Computed values

Task: estimate the r2SCAN result for CdSnO₃ in #161.
Answer: hole eff. mass (directional harmonic avg.) 2.173 m₀

Task: estimate the HSE06 result for MgCN2 in P63/mmc (+2.25% shear strain between [1-100] and [0001]).
Answer: calculated band gap 5.00 eV

Q: What does HSE06 give for WRu2Ga in P4/mmm?
A: The compression modulus is 285 GPa.

Task: estimate the OFR2 result for Cs₂Ag₂HfSe₃S in #1.
Answer: calculated minimum direct energy gap 2.459 eV

Task: estimate the PBEsol result for Hf₂InO in #160 (remark: without LO-TO splitting).
Answer: highest phonon wavenumber at q = 0 (without LO–TO splitting) 442 cm⁻¹

Task: estimate the PBEsol result for TiVGe in P4/nmm.
Answer: mean density of states in a window of roughly ±0.4 eV centred on EF 0.602 states/eV per atom

Task: estimate the B1WC result for BaSrZnAs₂ in #36 (same cell size and shape as BaSrZnP₂).
Answer: calculated band gap 1.21 eV

Task: estimate the MACE-MPA-0 (machine-learned potential) result for NbNi5 in Cmmm.
Answer: lowest ω_opt(Γ) (< 0 if imaginary) 153.5 cm⁻¹

Q: What does r2SCAN give for RbSrSbCl₆ in #149?
A: The CBM effective mass is 1.25 m₀.

Task: estimate the B1WC result for cristobalite-type AlPO₄ in #82.
Answer: average volume per atom 15.9 A^3/atom
As measured, AlPO4 (P3221) has a volume of 12.88 Å³/atom (298 K, diffraction).

Task: estimate the r2SCAN result for NbRuAl2 in P4/mmm.
Answer: mean density of states in a window of roughly ±0.2 eV centred on EF 0.566 states/eV per atom, avg. Fermi velocity vF 4.253 10⁵ m/s, polarization-averaged intraband plasma energy 5.427 eV, intraband plasma frequency ωp (E ∥ ab) 5.456 eV, bare c-axis plasma frequency ωp,c 5.367 eV and orientation-averaged ρλ product 9.723 10⁻¹⁶ Ω m²

Task: estimate the PBEsol result for NbMoNiAl in #216.
Answer: compression modulus 191 GPa

Q: What does HSE06 give for Hf2Ge in I4/mcm (+4.5% uniaxial strain along [100])?
A: The calculated band gap is 0.00 eV.
In the lab, unstrained Hf2Ge (I4/mcm) shows a band gap of 0 eV (metallic, no gap).

Task: estimate the r2SCAN result for ordered Cs₁.₅Rb₀.₅PdSe₂ in #5.
Answer: average volume per atom 32.0 A^3/atom

Task: estimate the PBEsol result for ordered ScSe₀.₅S₀.₅ in #194.
Answer: c33 177.7 GPa, c44 89.06 GPa, ν_VRH 0.256, speed of sound (longitudinal, polycrystalline) 6.289 km s⁻¹, transverse wave speed cT in a polycrystalline solid 3.601 km s⁻¹ and Debye temperature (elastic) 452.4 K

Task: estimate the MS-PBEl result for HfTiHg in #129.
Answer: formation energy -0.06 eV atom⁻¹

Task: estimate the r²SCAN+rVV10 result for Hf₃Se₄Te₂ in #156.
Answer: mean density of states in a window of roughly ±0.2 eV centred on EF 0.128 states/eV per atom

Q: What does r2SCAN give for Cd2LaS3 in P-3m1?
A: The mean density of states in a window of roughly ±0.2 eV centred on EF is 0.403 states/eV per atom.

Q: What does HSE06 give for ZrCuGe in P63/mmc?
A: The average volume per atom is 16.3 A^3/atom.

Task: estimate the r2SCAN result for Zn5InTe in P4/mmm.
Answer: mean density of states in a window of roughly ±0.2 eV centred on EF 0.297 states/eV per atom

Q: What does HSE06 give for ordered In₀.₅Ga₀.₅P₀.₅Sb₀.₅ in #31 (same cell size and shape as InGaAsSb)?
A: The calculated band gap is 0.00 eV.

Task: estimate the PBEsol result for Cd₃Zn₃S₅Se in #156.
Answer: Debye temperature (elastic) 260.2 K

Task: estimate the HSE06 result for PbSWO6 in P3.
Answer: lowest ω_opt(Γ) (< 0 if imaginary) 37.07 cm⁻¹

Q: What does HSE06 give for BaPb₂V₆O₁₈ in #5?
A: The average volume per atom is 15.4 A^3/atom.

Task: estimate the PBEsol+DMFT result for PdNiP in #189.
Answer: largest persistent d-electron local moment in the paramagnet 0.056 μB, largest instantaneous d-electron local moment 0.991 μB and quasiparticle mass enhancement 1/Z 1.165

Q: What does rMS-RPBEl give for Nb₂AlC in #166 (biaxially strained by +3% in the (0001) plane)?
A: The mean density of states in a window of roughly ±0.2 eV centred on EF is 0.496 states/eV per atom and the avg. Fermi velocity vF is 4.497 10⁵ m/s.

Q: What does MACE-MPA-0 (machine-learned potential) give for BaSrCu2Ga2 in P-3m1?
A: The lowest ω_opt(Γ) (< 0 if imaginary) is 60.88 cm⁻¹.

Task: estimate the PBEsol result for NbAu₂Ag in #123.
Answer: lowest ω_opt(Γ) (< 0 if imaginary) 77.50 cm⁻¹, ρph(300 K) in the ab plane 11.02 μΩ cm, 300 K lattice-scattering resistivity along c 20.38 μΩ cm, electron-phonon coupling parameter 0.427 and electron mean free path (EMFP) at room temperature 7.443 nm

Q: What does optPBE-vdW give for Nb₅W in #12?
A: The average volume per atom is 17.8 A^3/atom.

Q: What does OFR2 give for Zr₅Zn in #189?
A: The mean density of states in a window of roughly ±0.2 eV centred on EF is 0.936 states/eV per atom.

Q: What does r2SCAN give for La2Si2O7 in C2/m?
A: The calculated minimum direct energy gap is 5.153 eV.

Task: estimate the BLYP result for Ni5Au in P4/mmm.
Answer: formation energy 0.08 eV atom⁻¹